Cd$_{4}$MgS$_{3}$Te$_{2}$ (I-4m2); PET-OMat-S+D3(BJ) (machine-learned potential); K$_{0}$: 50 GPa
Fe-Ir-Ni compound FeIr$_{2}$Ni$_{8}$ (C2/m); PBEsol; K$_{0}$: 243 GPa
Cd4SeTe2S (Pm); Stillinger-Weber (force field); K$_{0}$: 48 GPa
ordered CuI$_{0.25}$Cl$_{0.75}$ (P-43m); GFN1-xTB (tight binding); K$_{0}$: 57 GPa
AgAu5Sn4Sb4 (P-1); PET-MAD-S 1.6 (machine-learned potential); K$_{0}$: 69 GPa
Rh-Pt compound Rh$_{2}$Pt (I4/mmm); PBEsol; K$_{0}$: 294 GPa [lab value: Rh0.66Pt0.33 (fcc solid solution, Fm-3m): bulk modulus 259 GPa (300 K, synchrotron XRD in diamond anvil cell)]
barium palladium oxide (BaPdO$_{3}$) (C2/m); PBEsol; K$_{0}$: 83 GPa
Zn$_{2}$HgS$_{2}$Se (P3m1); PBEsol; K$_{0}$: 66 GPa
TaWN (P3m1); PET-OMAD-S (machine-learned potential); K$_{0}$: 302 GPa
Hf$_{4}$Cu$_{2}$YLaN$_{8}$ (Amm2); PET-OMAD-S (machine-learned potential); K$_{0}$: 196 GPa
Ca-Pd-Zn compound Ca$_{3}$PdZn$_{8}$ (C2/m); PBEsol (remark: doubtful: it relaxed to a cell whose proportions differ from the given one's by over 8%); K$_{0}$: 70 GPa
francium silver tin chloride (FrAgSnCl$_{6}$) (P312); HSE06; K$_{0}$: 12 GPa